Simulation summary

r2SCAN+U+rVV10 predicts that Cs2VO9S2 (Cc) has a calculated electronic band gap of 2.9 eV. PBE0 predicts that FeMnCuO4 (P4122) has a calculated electronic band gap of 3.5 eV. r2SCAN+U predicts that WMnSr2O6 (P21/c) has a calculated electronic band gap of 2.3 eV. evGW0 gives Hf2ON2 (Immm) a calculated electronic band gap of 2.2 eV. r²SCAN gives ZnLa2SrO5 (P4/mmm) a calculated electronic band gap of 1.1 eV. r²SCAN gives NbHfBa2Te6 (P3) (remark: without spin-orbit coupling) a calculated electronic band gap of 0.1 eV. HSE06 predicts that PtPdNa4Te4 (Pmc21) has a calculated electronic band gap of 1.1 eV. HSE06 predicts that VCeO4 (C2/m) has a calculated electronic band gap of 1.0 eV. When VCeO4 (I41/amd) is measured, the band gap is 1.8 eV (powder, diffuse reflectance). r²SCAN predicts that PtYGe (Pnma) has a calculated electronic band gap of 0.0 eV. r2SCAN+rVV10 gives GeRu2O7 (C2221) a calculated electronic band gap of 0.0 eV. r²SCAN gives NaLi12Ni4CuN6 (P-3m1) a calculated electronic band gap of 0.1 eV. HSE06 gives Cs23Ti12O35 (P1) a calculated electronic band gap of 2.5 eV. HSE06 gives wurtz-kesterite ZnCu2GeS4 a calculated electronic band gap of 2.0 eV. When ZnCu2GeS4 (phase not stated) is measured, the band gap is 2.0 eV (direct). HSE06 predicts that Li3S2 (R-3) has a calculated electronic band gap of 2.9 eV. r2SCAN+U gives Fe17Rb14O32 (R32) a calculated electronic band gap of 3.0 eV. r²SCAN predicts that W4CaAs4 (Cmmm) (without spin polarization) has a calculated electronic band gap of 0.0 eV.